tetragonal Cs4SiSe4 [I-42m] by GGA-PBE => volume 57.3 A^3/atom [experimental value: Cs4SiSe4 (P-43n): volume 39.32 Å³/atom (293 K, diffraction)]
triclinic Cr2I3Cl3 [P1] by HSE => computed smallest valence-to-conduction band separation at the same k-point 2.27 eV
Na2NiOsO6 [P21/c] by PBE+U => volume 11.4 A^3/atom
Li5AuO4 [I-4] by r²SCAN => ΔHf -1.61 eV/atom
orthorhombic CsPdMoF6 [Imma] by r2SCAN+U => density ρ 4.61 g/cm^3, formation energy ΔEcp relative to the most competing phases 123 meV atom⁻¹
orthorhombic Li4SiO4 [Cmcm], ion: Li, by: vacancy, directions: 1 by a learned potential (on structures that it relaxed and DFT didn't) => diffusion barrier of lithium vacancies along the easiest route, computed with a machine-learning force field (MLFF) 0.28 eV
double perovskite NiMn2ReO6 by r2SCAN+U => ΔHf -1.76 eV/atom
cubic Be4OF6 [F-43m] by GGA-PBE => volume 10.3 A^3/atom
monoclinic CsScSe2 [C2/c] by r2SCAN+rVV10 => computed E_gap 2.28 eV
hexagonal SrMgS2 [P63mc] by r2SCAN+rVV10 => density ρ 2.85 g/cm^3, formation energy ΔEcp relative to the most competing phases 186 meV atom⁻¹, cohesive energy 4.39 eV/atom
orthorhombic Ca2AsF [Pmmn] by r²SCAN => density ρ 3.25 g/cm^3, formation energy ΔEcp relative to the most competing phases 34 meV atom⁻¹, cohesive energy 4.40 eV/atom
KMnGa2As [P4/nmm] by PBE with spin-orbit coupling in second variation => PBE orbital magnetic moment of the most magnetic atom 0.026 μ_B
MoSi2-type OsAl2 by r²SCAN => net magnetic moment μ 0.00 μB per atom
tetragonal K4RhO5 [I4] by HSE => computed smallest valence-to-conduction band separation at the same k-point 2.19 eV, density ρ 3.17 g/cm^3
CaBe2(BO3)2 [P-1] by r2SCAN+rVV10 => bulk modulus 127 GPa
monoclinic Li3CrI4Br2 [C2] by r2SCAN+rVV10 (remark: the magnetic order is undecided) => net magnetic moment μ 0.30 μB per atom
tetragonal La3SbSe2 [I4/mmm] by r2SCAN+rVV10 => ΔHf -2.00 eV/atom
Zn2NCl [P-4m2] by HSE => computed E_gap 2.26 eV [experimental value: Zn2NCl (Pna21): band gap 3.21 eV]
tetragonal ThOTe [P4/nmm] by r²SCAN => net magnetic moment μ 0.00 μB per atom
tetragonal KNa4BaSb3 [P4/mmm] by r2SCAN+rVV10 => net magnetic moment μ 0.00 μB per atom
orthorhombic Rb2HgCl4 [Ama2] by HSE => computed smallest valence-to-conduction band separation at the same k-point 4.34 eV
orthorhombic AgAu [Pmma] by r²SCAN => volume 17.4 A^3/atom
K2SnAs2 [Ibam] by r2SCAN+rVV10 => density ρ 3.48 g/cm^3, formation energy ΔEcp relative to the most competing phases 14 meV atom⁻¹, cohesive energy 2.82 eV/atom
tetragonal Y2Tc3NiP4 [P-4m2] by r2SCAN+rVV10 => volume 15.6 A^3/atom
monoclinic Lu4O5S [C2/c] by r²SCAN => ε∞ (r2SCAN) 4.57
Pt2IrO4 [P42/mmc] by r²SCAN => volume 12.5 A^3/atom
monoclinic NaAgOs2O6 [P2/c] by r²SCAN => computed smallest valence-to-conduction band separation at the same k-point 0.62 eV
hexagonal YPdIn [P-62m] by GGA-PBE => ΔHf -0.83 eV/atom
orthorhombic MnCrTe2Cl [Pnma] by r2SCAN+rVV10 => maximum local magnetic moment 4.33 μ_B, magnetization 0.00 T, ferromagnetic stabilization energy relative to the lowest competing magnetic order -3.1 meV per magnetic atom
rhombohedral Nb2O3 [R-3] by r²SCAN => ΔHf -2.59 eV/atom
Ge2SbTe2 [R3m] by r2SCAN+D4 => density ρ 6.07 g/cm^3, formation energy ΔEcp relative to the most competing phases 48 meV atom⁻¹, DOS(EF) 0.00 per eV per atom
orthorhombic Pd2AgSi [Cmcm] by r²SCAN => volume 15.2 A^3/atom